Calculated properties

Crystal	Space group	Case	Theory	Volume per atom [Å³ per atom]	observed
Sc2InGaS6	R3	-	DFT-LDA	20.0	-
Ti$_{2}$PbSrO$_{6}$	Pmm2, No. 25	+1.6% biaxial strain in the (100) plane	DFT (PBEsol)	12.4	-
γ-indium(II) selenide	-	-3% uniaxial strain along [0001]	PBE+D3(BJ)	28.8	-
NbTiN$_{2}$	C2/m, No. 12	+0.75% uniaxial strain along [010]	DFT (PBEsol)	9.9	-
B11 AgTi	-	+0.75% uniaxial strain along [100]	DFT-LDA	16.1	unstrained AgTi (P4/mmm): volume 17.17 Å³/atom (diffraction)
Si$_{3}$Sn	P$\bar{4}$m2, No. 115	-	r2SCAN meta-GGA	23.5	-
Al$_{2}$In$_{2}$S$_{5}$O	C2, No. 5	+1% uniaxial strain along [100]	DFT (PBEsol)	17.8	-
wurtzite ZnO	P63mc	-0.8% biaxial strain in the (0001) plane	DFT (PBE)	12.1	unstrained ZnO (P63mc): volume 11.90 Å³/atom (293 K, diffraction)
Ga (elemental gallium)	Cmce, No. 64	at 8 GPa	DFT-LDA	17.0	Ga (Cmce) at ambient pressure: volume 19.59 Å³/atom (diffraction)
Cu$_{3}$Co	Cmmm, No. 65	-	PET-OMat-S (machine-learned potential)	11.5	-
AlIn3P4	P-43m	-1% uniaxial strain along [110]	PET-OMat-S (machine-learned potential)	24.7	-
Cu$_{5}$In$_{3}$O$_{4}$	Pm, No. 6	at 4.5 GPa	MACE-MPA-0 (machine-learned potential)	14.7	-